| Formula | Symmetry | Case | Method | Remark | Calculated electronic band gap [eV] | expt. |
|---|---|---|---|---|---|---|
| ZrNi4Zn | F-43m | -0.8% uniaxial strain along [001] | PBEsol | - | 0.00 | - |
| As2SiWO8 | Pm | - | PBE0@PBE | - | 4.37 | - |
| BiSbS3 | - | two-dimensional structure, under an in-plane biaxial strain of -1.6% | HSE06@PBE | - | 1.54 | - |
| Ti2V4TaNbSi8 | Amm2 | [100] axis strained uniaxially by -0.8% | LDA | - | 0.00 | - |
| ordered SnS0.5Se0.5 | P4/mmm | constrained to the Cd2SSe lattice | HSEsol | doubtful: the step to a band edge, which was taken from another method's bands, may not hold here | 0.00 | - |
| ordered MnS0.5Se0.5 | C222 | - | PBEsol | - | 1.04 | - |
| ordered W0.5Mo0.5O3 | P4212 | - | HSE06@PBE | - | 2.11 | - |
| hexagonal chromium disilicide | - | - | GW (G0W0 from PBE) | - | 0.47 | band gap = 0.35 eV (C40, single crystal) |
| CoAg2NiAl4 | I4mm | - | optB88-vdW | - | 0.00 | - |
| GaAlN2 | P3m1 | +2.4% biaxial strain in the (0001) plane, other dimensions held | GW (G0W0 from PBE) | - | 3.82 | - |
| PbVO2Se | P4/mmm | - | PBE | - | 0.00 | - |
| wurtzite Si0.5Ge0.5 | P63mc | - | GW (G0W0 from PBEsol) | - | 0.88 | Si0.5Ge0.5 (alloy, amorphous): optical gap = 1.43 eV (film, hydrogenated a-Si,Ge:H, about 50 at.% Ge, magnetron sputtered, Tauc plot) |
| half-Heusler HfNiSi | - | at 16 GPa | GW (G0W0 from PBE) | - | 1.39 | - |
| Sr2CrN3 | P-1 | - | HSEsol | - | 1.91 | - |
| hexagonal diamond silicon | - | - | HSE06@PBE | - | 1.01 | band gap = 1.2 eV (4-layer polytype, optical transmission) |
| ordered Zr0.25Ti0.75Si | Pm | biaxially strained by +1.2% in the (001) plane | PBEsol | - | 0.00 | - |
| ordered Mg0.5Zn0.5F2 | Cmmm | +1.5% shear deformation between [010] and [001] | GW (G0W0 from PBE) | - | 8.79 | - |
| Si3P4 | P63/m | - | PBE | doubtful: the gap is so narrow that the bands may be crossed or inverted | 0.02 | - |
| HfZr2TiO8 | I-4 | +1% uniaxial strain along [001] | PBE | - | 3.41 | - |
| Ba2AlVO6 | Pmm2 | - | HSE06 | - | 1.69 | - |
| Ni2AlAs | Pmc21 | - | PBE | - | 0.00 | - |
| alpha-zirconium | - | [0001] axis strained uniaxially by +1% | PBEsol | - | 0.00 | unstrained Zr (hexagonal, P63/mmc): band gap = 0 eV (a metal, no gap) |
| cubic BaPbO3 | Pm-3m | - | SCAN | - | 0.00 | - |
| YbMg2Sb2 | P-3m1 | biaxially strained by -1.5% in the (0001) plane | HSE06 | 4f levels left out | 1.36 | - |
| ordered Mg0.75Zn0.25O | R-3m | at 3 GPa | PBE | - | 3.47 | - |
| Pt3S2Se4 | P-3m1 | -1.5% uniaxial strain along [11-20] | optB88-vdW | - | 0.00 | - |
| ZnHgSSe | Pmm2 | +3% biaxial strain in the (001) plane | GW (G0W0 from PBE) | - | 0.66 | - |
| ordered PbGe0.5Si2.5 | Cm | - | r2SCAN | - | 0.00 | - |
| GaAlSb2 | R3m | - | HSE06@PBE | - | 0.64 | - |
| Nowotny–Juza lithium zinc phosphide | - | [110] axis strained uniaxially by +2.25% | GW (G0W0 from PBE) | - | 1.67 | unstrained LiZnP (half-Heusler, F-43m): band gap = 2.04 eV |
| B2NP | P-4m2 | ordered Pm structure with 67% unlike-atom pairs | HSE06@PBE | - | 1.35 | - |
| rubidium bromide | P63/mmc | - | revPBE+D3(BJ) | - | 4.25 | RbBr (Fm-3m): band gap = 7.7 eV (single crystal) |